First-principles data

compound  space group  system  functional  remark  result  experiment
Hf1 Nb1 S4  P2/m, no. 10  two-dimensional crystal, 1 layer  PBE+D3(BJ)  -  density of states within about 0.2 eV of the Fermi level 0.413 states/eV per atom  -
ordered In0.5Al0.25Ga0.25N  Pm, no. 6  -  revPBE  -  calculated band gap 0.62 eV  -
Gd1 Pd3 (111) surface  Pm-3m, no. 221  9.4 Å film  DFT (PBEsol)  -  mean distance to the nearest neighbour 2.819 Å; distance between the film's outermost nuclei 7.191 Å; shortest distance between two atoms 2.805 Å  -
LiBaP  P31m  C substituting for P (next to 3 Ba and 6 Li), 1 in 9  DFT-LDA  doubtful: it includes the strain energy of another functional's geometry  substitution energy 5.35 eV  -
layered hexagonal AlN  P63/mmc  -  HSE06@PBE  -  calculated smallest direct gap 4.517 eV  AlN (F-43m): smallest direct gap 5.93 eV (film, spectroscopic ellipsometry)
Nb2 Se6 Ta1  C2/m, no. 12  two-dimensional crystal, 1 layer  PBE+D3(BJ)  -  density of states within about 0.2 eV of the Fermi level 0.657 states/eV per atom  -
Al1 B1 N2 (11-20) surface  P3m1, no. 156  7.1 Å film  DFT (PBEsol)  -  surface energy 1.18 J/m²  -
CaMgGe  F-43m  -  r2SCAN meta-GGA  -  volume 25.7 Å³ per atom  -
Li4NH  I41/a  -  r2SCAN meta-GGA  -  lattice constant a 4.832 Å; lattice constant c 9.833 Å  a = 4.877, c = 9.877 Å (293 K, diffraction)
O3 Rb2 Sn2  R-3m, no. 166  -  DFT (PBEsol)  -  volume 22.9 Å³ per atom  volume 23.07 Å³/atom (diffraction)
L12 AuCu3 (111) surface  -  6.4 Å film  SevenNet-0 (machine-learned potential)  -  surface energy 1.09 J/m²  -
RuFe2Ni  P4/mmm  -  SevenNet-l3i5 (machine-learned potential)  -  volume 12.1 Å³ per atom  -
As2 Ga6 P3 Sb1  Pm, no. 6  -  DFT (PBEsol)  -  hole mass (harmonic mean over directions) 0.124 m_e; shear modulus (Hill average) 44.74 GPa; Young's modulus (Hill average) 111.2 GPa; energy of mixing from Ga2PAs and Ga2PSb in the Pm structure 11.72 meV/atom; Poisson's ratio (Hill average) 0.243; Vickers hardness (empirical estimate) 6.756 GPa  -
Ga2TeSe  -  sheet  HSE06 hybrid DFT  -  calculated widest gap near the Fermi level 2.184 eV; calculated gap between filled and empty levels 2.184 eV  -
Li3Sb (trilithium antimonide)  Pm-3m, no. 221  neutral Li_Sb center, 32-atom cell, Li-rich  revTPSS  doubtful: it includes the strain energy of another functional's geometry  formation energy -1.35 eV  -
α-cristobalite silicon dioxide (001) surface  -  5.3 Å film  vdW-DF-cx  -  ionization potential 8.10 eV  SiO2 (amorphous): ionisation energy 9.4 eV
gamma-cuprous bromide  -  Ni_Cu center, 1 in 16  DFT (PBEsol)  -  net spin moment of the cell 1.001 μB; largest spin moment on one atom 0.730 μB  -
Al2 Ga2 Ge1 O8  C2/m, no. 12  -  HSE06@PBE  -  calculated widest gap near the Fermi level 4.948 eV; calculated gap between filled and empty levels 4.948 eV  -
Co1 In2 Ni1  P4/mmm, no. 123  -  DFT-LDA  -  calculated band gap 0.00 eV  -
Cr3 Mo1 O8  Pm, no. 6  N_O center (site 1 of 8), 6.25% N  DFT (PBE)  doubtful: the cells may differ in a second way, such as a distortion that only some of them made, so their differences needn't come from the stated change  lattice constant a 4.879 Å; lattice constant b 2.905 Å; lattice constant c 9.413 Å; mean distance from the doped site to its 3 nearest neighbours 1.858 Å; change in volume per atom -0.579 %  -
WMoSe4  Pmmn  sheet, 1 layer  HSE06@PBE  -  ionization potential 5.32 eV  -
IrRhAl2  P4/mmm  (110) surface, 8.4 Å film  PET-MAD-S 1.6 (machine-learned potential)  -  surface energy 2.16 J/m²  -
Cd2 Mg1 Te3 (11-20) surface  P3m1, no. 156  4.6 Å film  DFT (PBE)  -  mean distance to the nearest neighbour 2.761 Å; distance between the film's outermost nuclei 2.847 Å; shortest distance between two atoms 2.738 Å  -
ordered AlP0.25As0.5Sb0.25  P-42m, no. 111  -  r2SCAN meta-GGA  -  transverse speed of sound in a polycrystal 3.445 km/s; elastic Debye temperature 396.1 K  -
NiFe  C2/m  (100) surface, 4.1 Å film  r2SCAN meta-GGA  doubtful: it includes the strain energy of another functional's geometry  surface energy 2.03 J/m²  -
MoReS2Se2  Cm  sheet, 1 layer  DFT-LDA  -  calculated band gap 0.00 eV  -
karrooite (magnesium dititanate)  -  (001)-oriented surface, 15.2 Å film  DFT-LDA  doubtful: it includes the strain energy of another functional's geometry  surface energy 1.62 J/m²  -
BaCO3 (barium carbonate)  Pnma, no. 62  (001)-oriented surface, 17.8 Å film  DFT-LDA  -  electron affinity 0.73 eV  -
ordered Rb0.5K0.5CuO2  Amm2, no. 38  -  PW91  doubtful: it includes the strain energy of another functional's geometry  formation energy -1.04 eV per atom  -
Al2CO (aluminium monoxycarbide)  P-6m2, no. 187  (11-20)-oriented surface, 6.9 Å film  r2SCAN meta-GGA  -  ionization potential 5.38 eV  -
GaBi (gallium bismide)  P4/nmm, no. 129  Cd_Ga center, 12.5% Cd  DFT (PBE)  -  density of states within about 0.4 eV of the Fermi level 0.404 states/eV per atom  -
As2 In6 P1 Sb3  P3m1, no. 156  -  DFT (PBE)  -  volume 32.5 Å³ per atom  -